Simulation summary

formula, space group, system, measured, functional, remark, result
CsNdTe2, R-3m, -, volume = 40.78 Å³/atom (diffraction), vdW-DF-cx, -, volume 40.2 Å³/atom
IrSbPS4Cl3, P-1, -, -, r2SCAN+rVV10, -, formation energy -0.64 eV/atom
SrCaBN2H, Pnma, -, -, r²SCAN, -, magnetic moment 0.00 μB/atom
33R-silicon carbide, -, -, -, r²SCAN, no self-trapped carrier was found, hole self-trapping energy 0.00 eV
Na2Ca11Mg21Pt2O36, Cm, -, -, PBE0, -, magnetic moment 0.00 μB/atom
Nb2MoBC2, Cmcm, -, -, r²SCAN, -, density 7.98 g/cm³; energy above competing phases -11 meV/atom; cohesive energy 7.30 eV/atom; states at Fermi level 0.30 per eV per atom
Tc23Ni6Pd15, Pm, -, -, r²SCAN, -, formation energy -0.06 eV/atom
Ag3InF6, P-31c, -, -, DD-RSH-CAM with spin-orbit coupling, -, calculated band gap 5.17 eV
PbBiO2(IO3), Aem2, -, -, r2SCAN+rVV10, -, density 7.11 g/cm³; energy above competing phases 129 meV/atom; cohesive energy 3.52 eV/atom
LaZnAsO, P6_3mc, -, LaZnAsO (phase not stated): band gap = 1.5 eV (approximate), HSE, -, calculated band gap 1.82 eV
CuTl2Pb2(100) surface, P4bm, -, -, r²SCAN, -, surface energy 0.28 J/m2
FeGa, P4/mmm, -, -, r²SCAN, -, largest atomic moment 2.61 μB; magnetisation 0.00 T; size of the spin polarisation at Fermi level 0.00 %; lead of parallel spins over the best other order -134 meV per magnetic atom
BeB2O4(13-41) surface, R-3, -, -, r²SCAN, -, surface energy 1.50 J/m2
Ac3Cu4Si4(001) surface, Immm, -, -, GGA-PBEsol, -, surface energy 0.50 J/m2
Be2AsBr, Pna21, -, -, r2SCAN+rVV10, -, magnetic moment 0.00 μB/atom
GeTe2 (germanium ditelluride), P2_1/c, -, -, r2SCAN+D4, -, formation energy -0.03 eV/atom
Na3LiBa4Te4F4(112) surface, P-42m, -, -, r2SCAN+rVV10, -, surface energy 0.47 J/m2
BiHf7Si7BO32(100) surface, Pmm2, -, -, r2SCAN+rVV10, -, surface energy 1.31 J/m2
Li2CaO2, P-3m1, -, -, an optimally tuned hybrid (PBE-based), -, "calculated excess of the least direct gap over the band gap, by the optimally tuned hybrid 0.19 eV; tuned share of exact exchange at short range 31.3 %; spread of the Wannier function that it's tuned on 1.04 Å²"
Sc2Co3Al9(31-1) surface, C2/c, without spin polarization, -, r²SCAN, -, surface energy 1.70 J/m2
Cu2Mo4O13(1-11) surface, P-1, -, -, r²SCAN, -, surface energy 0.45 J/m2
trigonal iridium ditelluride, -, -, bulk modulus = 132 GPa, r2SCAN+D4, -, bulk modulus 61 GPa
Ni7PdGa16S32, C2/m, -, -, r2SCAN+rVV10, -, bulk modulus 46 GPa
ScAlO3 (scandium aluminate), Pnma, -, density = 4.28 g/cm³ (perovskite), r²SCAN, -, density 3.87 g/cm³; cohesive energy 6.79 eV/atom